DFT results

- Ca2UF8 (calcium uranium fluoride) in I4/mmm, tetragonal: r2SCAN+U (remark: the magnetic order is undecided) largest atomic moment 1.71 μB, magnetisation 0.14 T, lead of parallel spins over the best other order 0.0 meV per magnetic atom
- CoIn6O12 (cobalt indium oxide) in R-3, rhombohedral: DFT (r2SCAN) largest atomic moment 1.71 μB, magnetisation 0.16 T, lead of parallel spins over the best other order 8 meV per magnetic atom
- Sc2Mo in P4/nmm: r2SCAN+rVV10 (remark: the magnetic order is undecided) largest atomic moment 0.40 μB, magnetisation 0.11 T, size of the spin polarisation at Fermi level 23 %, lead of parallel spins over the best other order 2 meV per magnetic atom
- MnFeP2 (manganese iron phosphide) in Pmc21, orthorhombic: DFT (r2SCAN) largest atomic moment 2.03 μB, magnetisation 0.00 T, size of the spin polarisation at Fermi level 0.00 %, lead of parallel spins over the best other order -63 meV per magnetic atom
- Co5Ni3 intermetallic in Cmmm, orthorhombic: DFT (r2SCAN) largest atomic moment 2.01 μB, magnetisation 1.55 T, size of the spin polarisation at Fermi level 69 %, lead of parallel spins over the best other order 121 meV per magnetic atom
- Sr3Ag in Cmcm: DFT (r2SCAN) (remark: the magnetic order is undecided) largest atomic moment 0.02 μB, magnetisation 0.01 T, size of the spin polarisation at Fermi level 4 %
- CaAgF4 in I4/mcm: DFT (r2SCAN) largest atomic moment 0.58 μB, magnetisation 0.00 T, lead of parallel spins over the best other order -4 meV per magnetic atom
- V3MoO6 (vanadium molybdenum oxide) in R3, rhombohedral: hybrid DFT (HSE06) largest atomic moment 1.54 μB, magnetisation 0.00 T, lead of parallel spins over the best other order -100 meV per magnetic atom
- hexagonal MnNiGa: DFT (r2SCAN) largest atomic moment 3.75 μB, magnetisation 1.19 T, size of the spin polarisation at Fermi level 3 %, lead of parallel spins over the best other order 77 meV per magnetic atom
- NpRh8 intermetallic in I4/mmm, tetragonal: DFT (r2SCAN) largest atomic moment 2.10 μB, magnetisation 0.00 T, size of the spin polarisation at Fermi level 0.00 %, lead of parallel spins over the best other order -54 meV per magnetic atom
- Fe5SiB2 in I4/mcm, tetragonal: DFT (r2SCAN) largest atomic moment 2.57 μB, magnetisation 1.67 T, size of the spin polarisation at Fermi level 38 %, lead of parallel spins over the best other order 32 meV per magnetic atom [experiment: saturation moment per atom = 1.169 μB (tetragonal Cr5B3-type, powder, 10 K, M(H) magnetisation)]
- UCo2Ga intermetallic in P63/mmc, hexagonal: DFT (r2SCAN) largest atomic moment 1.73 μB, magnetisation 0.06 T, size of the spin polarisation at Fermi level 52 %
- TiWO4 (titanium tungsten oxide) in I41/amd, tetragonal: r2SCAN+U largest atomic moment 1.07 μB, magnetisation 0.40 T, lead of parallel spins over the best other order 1 meV per magnetic atom
- C14 HfFe2: DFT (r2SCAN) largest atomic moment 2.56 μB, magnetisation 0.98 T, size of the spin polarisation at Fermi level 15 %, lead of parallel spins over the best other order 141 meV per magnetic atom [experiment: HfFe2 (MgCu2 type, Fd-3m): saturation moment per atom = 0.973 μB]
- Ni12Pt3Al in P4/mmm: DFT (r2SCAN) largest atomic moment 0.92 μB, magnetisation 0.57 T, size of the spin polarisation at Fermi level 68 %, lead of parallel spins over the best other order 7 meV per magnetic atom
- CrVO4 in C2/m: r2SCAN+U largest atomic moment 2.32 μB, magnetisation 0.51 T, lead of parallel spins over the best other order 1 meV per magnetic atom [experiment: CrVO4 (Cmcm): ordered moment = 2.1 μB (powder, for Cr, 4.2 K, low-resolution neutron diffraction)]